{"compound": "InTeI", "space_group": "P2₁/c, #14", "method": "PET-OMat-S+D3(BJ) (machine-learned potential)", "volume [Å³/atom]": 35.3, "measured": "volume = 38.96 Å³/atom (diffraction)"}
{"compound": "Ge₂SeTe", "space_group": "Cm, #8", "method": "PBEsol", "volume [Å³/atom]": 23.8}
{"compound": "Ge₂SnN₄", "space_group": "Cc, #9", "method": "PBE", "volume [Å³/atom]": 12.9}
{"compound": "GaInSSe", "space_group": "P6₃mc, #186", "method": "r2SCAN+D3(BJ)", "volume [Å³/atom]": 25.4}
{"compound": "cinnabar-type mercury(II) telluride", "method": "PET-OMat-S+D3(BJ) (machine-learned potential)", "volume [Å³/atom]": 30.4, "measured": "HgTe (F-43m): volume = 33.85 Å³/atom (diffraction)"}
{"compound": "B₆P₅N", "space_group": "P31m, #157", "method": "PBE", "volume [Å³/atom]": 10.7}
{"compound": "PbSnSeTe", "space_group": "P4/nmm, #129", "method": "r²SCAN", "volume [Å³/atom]": 30.9}
{"compound": "InGa2AlAs3N", "space_group": "Cm", "method": "r²SCAN", "volume [Å³/atom]": 20.7}
{"compound": "rutile TiO2", "space_group": "P42/mnm", "method": "PBEsol", "volume [Å³/atom]": 10.3, "measured": "volume = 10.39 Å³/atom (300 K, diffraction)"}
{"compound": "Hf₂SrBaO₆", "space_group": "Imm2, #44", "method": "SevenNet-l3i5 (machine-learned potential)", "volume [Å³/atom]": 14.4}
{"compound": "hafnium titanate (HfTiO₄)", "space_group": "P4/nbm, #125", "method": "PET-OMAD-S (machine-learned potential)", "volume [Å³/atom]": 10.2}
{"compound": "Sn₂GeSiO₈", "space_group": "P2/m, #10", "method": "MACE-MPA-0 (machine-learned potential)", "volume [Å³/atom]": 10.7}
{"compound": "K₂Rb₃CsBr₆", "space_group": "Cmmm, #65", "method": "SevenNet-l3i5 (machine-learned potential)", "volume [Å³/atom]": 36.9}
{"compound": "Ca2Au2Pb", "space_group": "P4/mbm", "method": "PBE", "volume [Å³/atom]": 25.8, "measured": "volume = 24.72 Å³/atom (293 K, diffraction)"}
{"compound": "LaSi₂TaO₈", "space_group": "I-4m2, #119", "method": "r²SCAN", "volume [Å³/atom]": 11.8}
{"compound": "NiCo₂Fe₃", "space_group": "P4/mmm, #123", "method": "MEAM (force field)", "volume [Å³/atom]": 11.6}
{"compound": "HfTiSi2", "space_group": "Pmn21", "method": "PBE", "volume [Å³/atom]": 16.1}
{"compound": "GaIn₃P₂As₂", "space_group": "Pm, #6", "method": "PBEsol", "volume [Å³/atom]": 25.3}
{"compound": "aluminium antimonide (AlSb)", "space_group": "Cmcm, #63", "method": "PET-OMat-S (machine-learned potential)", "volume [Å³/atom]": 24.7, "measured": "AlSb (F-43m): volume = 28.86 Å³/atom (diffraction)"}
{"compound": "diantimony triselenide (Sb₂Se₃)", "space_group": "Pnma, #62", "method": "PBEsol+D3", "volume [Å³/atom]": 26.2, "measured": "volume = 27.09 Å³/atom (diffraction)"}
{"compound": "NbLi₂O₂", "space_group": "P-3m1, #164", "method": "SevenNet-0 (machine-learned potential)", "volume [Å³/atom]": 9.3}
{"compound": "β-AlLuB₄", "method": "SevenNet-l3i5 (machine-learned potential)", "volume [Å³/atom]": 9.9, "measured": "volume = 9.88 Å³/atom (298 K, diffraction)"}
{"compound": "CuAl₂", "space_group": "Cmcm, #63", "method": "PBEsol", "volume [Å³/atom]": 14.2, "measured": "CuAl2 (I4/mcm): volume = 14.96 Å³/atom (diffraction)"}
{"compound": "Sn₂NaAs₂", "space_group": "C2/m, #12", "method": "PBE", "volume [Å³/atom]": 26.8, "measured": "Sn2NaAs2 (R-3m): volume = 25.55 Å³/atom (diffraction)"}